First-principles data

Se<sub>5</sub>S<sub>3</sub> (#1) | PET-OMAD-S+D3(BJ) (machine-learned potential) | lowest Γ-point phonon frequency excluding acoustic modes (imaginary reported as negative) 35.04 cm^-1
Hf<sub>2</sub>S (#164) | r2SCAN meta-GGA | volume 19.2 Å³/atom
InGaSb<sub>2</sub> (#21) | r2SCAN meta-GGA | calculated band-gap energy 0.00 eV; vs expt.: Ga0.5In0.5Sb (alloy, F-43m): band gap = 0.34 eV
SrHgF4 (P4/mmm), 1 + 1 superlattice | DFT (PBEsol) | volume 15.1 Å³/atom
Hg<sub>3</sub>CdSe<sub>4</sub> (#160) | vdW-DF3-opt1 | E<sub>f</sub> -0.24 eV per atom
CuNiBi2In8 (I4/mmm) | HSE06 hybrid DFT | volume 26.0 Å³/atom
GaScIn<sub>2</sub>N<sub>4</sub> (#8), ε<sub>biax</sub> = -2% in the (100) plane | DFT (PBEsol) (remark: without LO-TO splitting) | highest phonon wavenumber at q = 0 (without LO–TO splitting) 621 cm^-1
ScCu<sub>4</sub>Al (#216) | vdW-DF-C09 | average DOS within approximately ±0.2 eV of the Fermi level 0.172 states/eV per atom
NbPd<sub>4</sub> (#87), ε<sub>biax</sub> = -1% in the (001) plane | r2SCAN-L | volume 15.4 Å³/atom
CoAg5 (Cmmm), on the lattice of PtAg5 | DFT (PBEsol) | average DOS within approximately ±0.2 eV of the Fermi level 0.761 states/eV per atom | spin polarization near the Fermi level -62.05 % | maximum site-projected spin moment 1.765 Bohr magnetons
6H-SiC, ε<sub>biax</sub> = +2.4% in the (0001) plane | PET-OMat-S (machine-learned potential) | volume 11.0 Å³/atom; vs expt.: unstrained SiC (6-layer polytype, P63mc): volume = 10.36 Å³/atom (diffraction)
Ba2AlNbO6 (Fm-3m), at 3 GPa | r2SCAN meta-GGA | lowest Γ-point phonon frequency excluding acoustic modes (imaginary reported as negative) 143.4 cm^-1 | average high-frequency dielectric constant 4.538 | isotropically averaged refractive index n(λ → ∞) 2.130 | birefringence Δn (n<sub>e</sub> − n<sub>o</sub>) 0.000
Ba<sub>2</sub>NiAgAs<sub>2</sub> (#187) | r2SCAN meta-GGA | D<sub>calc</sub> 6.267 g cm⁻³ | mean NN distance 2.820 Å | a 4.387 Å | cell length c 9.398 Å | avg. NN distance at the Ag site (3 neighbors) 2.533 Å
MgSbSeSI (C2/m) | r2SCAN+SOC | alloy formation enthalpy from the C2/m parent compounds MgSbSe<sub>2</sub>I and MgSbS<sub>2</sub>I 2.552 meV per atom
MgAu<sub>2</sub>ZnSn (#156), using the MgAu<sub>2</sub>ZnAl cell parameters | PET-MAD-S 1.6 (machine-learned potential) | lowest Γ-point phonon frequency excluding acoustic modes (imaginary reported as negative) 51.42 cm^-1
double perovskite Sr<sub>2</sub>AlNbO<sub>6</sub>, -0.8% uniaxial strain parallel to [110] | r2SCAN+D3(BJ)-ATM (remark: without LO-TO splitting) | highest phonon wavenumber at q = 0 (without LO–TO splitting) 861 cm^-1
AgCu<sub>5</sub> (#65) | HSE06 hybrid DFT | volume 13.0 Å³/atom
Ti2PtAl5 (Cmmm) | EAM (force field) (remark: without LO-TO splitting) | highest phonon wavenumber at q = 0 (without LO–TO splitting) 302 cm^-1
Cs2ThBr6 (cesium thorium bromide) (#164) | r2SCAN meta-GGA | D<sub>calc</sub> 4.549 g cm⁻³ | mean NN distance 3.082 Å | a 7.990 Å | cell length c 6.452 Å | mean nearest-neighbour distance of Br 2.841 Å
Fe<sub>2</sub>AlSi (#123), ε<sub>biax</sub> = -1.2% in the (100) plane | SCAN | volume 10.4 Å³/atom
Hf<sub>2</sub>ScMn<sub>3</sub>Ge<sub>3</sub> (#38) | DFT (PBEsol) | incompressibility 114 GPa
NaRa2O6Br (Fm-3m), -1.5% biaxial strain in the (001) plane | LAK | E<sub>strained</sub> − E<sub>unstrained</sub> 3.382 meV per atom | half-trace of the in-plane stress tensor (compression negative) -2.176 GPa
Cd2SeTe (P3m1) | Stillinger-Weber (force field) | volume 30.7 Å³/atom
Mg<sub>2</sub>C (#225) | DFT-LDA (remark: doubtful: the pseudopotential, basis or grid may have caused an error) | E<sub>f</sub> 0.61 eV per atom
LaHgHfSb<sub>3</sub> (#11) | DFT (PBEsol) | average DOS within approximately ±0.4 eV of the Fermi level 0.401 states/eV per atom | modulus of rigidity (Hill average) 27.36 GPa | aggregate Young's modulus Y (VRH) 72.04 GPa | Poisson's ratio (Voigt–Reuss–Hill average) 0.317 | longitudinal sound velocity v<sub>l</sub> (polycrystalline) 3.299 km/s | polycrystalline transverse sound velocity 1.709 km/s
W<sub>2</sub>Co<sub>3</sub>Al (#65), ε<sub>biax</sub> = -3.6% in the (001) plane | DFT (PBEsol) (remark: without LO-TO splitting) | highest phonon wavenumber at q = 0 (without LO–TO splitting) 453 cm^-1
Ca<sub>2</sub>Rh<sub>3</sub>Pt<sub>2</sub>B<sub>4</sub> (#69) | HSE06 hybrid DFT | volume 13.9 Å³/atom
Sb4S3SeTe2 (R3m), +5.4% shear strain between [11-20] and [1-100] | r2SCAN+D3(BJ) | lowest Γ-point phonon frequency excluding acoustic modes (imaginary reported as negative) 15.12 cm^-1
rosiaite-type CaSb<sub>2</sub>O<sub>6</sub>, -4.5% (0001) biaxial strain, out-of-plane dimension fixed | rev-vdW-DF2 | calculated minimum direct band gap 3.903 eV
La<sub>2</sub>NiO<sub>2</sub> (#139) | PBEsol+SOC (remark: doubtful: the cell's symmetry or starting geometry may have kept it from a lower structure) | magnetic moment 0.00 μ_B/atom
KBrCl<sub>2</sub> (#166) | PET-MAD-S 1.6 (machine-learned potential) | second-order elastic constant C<sub>44</sub> 6.93 GPa | Poisson's ratio (Voigt–Reuss–Hill average) 0.386 | longitudinal sound velocity v<sub>l</sub> (polycrystalline) 2.669 km/s | polycrystalline transverse sound velocity 1.149 km/s | θ<sub>D</sub> from elastic constants 125.9 K
CsNa2I3 (P-3m1) | PET-OMAD-S (machine-learned potential) | modulus of rigidity (Hill average) 6.13 GPa | aggregate Young's modulus Y (VRH) 15.90 GPa | second-order elastic constant C<sub>11</sub> 18.94 GPa | second-order elastic constant C<sub>12</sub> 7.92 GPa | second-order elastic constant C<sub>13</sub> 10.82 GPa | second-order elastic constant C<sub>33</sub> 21.75 GPa